Simulation summary

1. potassium manganese phosphate (KMnPO4) (P-1): r2SCAN+U volume per atom 15.0 Å³ per atom
2. Sr2CeTaO6 (C2/m): r2SCAN+U volume per atom 15.0 Å³ per atom
3. HfNi2Al5 (I4/mmm): DFT (r2SCAN) volume per atom 14.3 Å³ per atom
4. Sr5(BO3)3Br (C2221): DFT (r2SCAN) volume per atom 15.0 Å³ per atom [experimental value: volume = 14.71 Å³/atom (diffraction)]
5. Co(OH)2 (C2/m): r2SCAN+U+rVV10 volume per atom 7.9 Å³ per atom
6. Ba4MgSi2N6 (Fddd): r2SCAN+rVV10 volume per atom 17.4 Å³ per atom
7. TmMn6Ga2Sn4 (P6/mmm): DFT (r2SCAN) volume per atom 18.0 Å³ per atom
8. NiSnSb (Pmn21): DFT (r2SCAN) volume per atom 20.8 Å³ per atom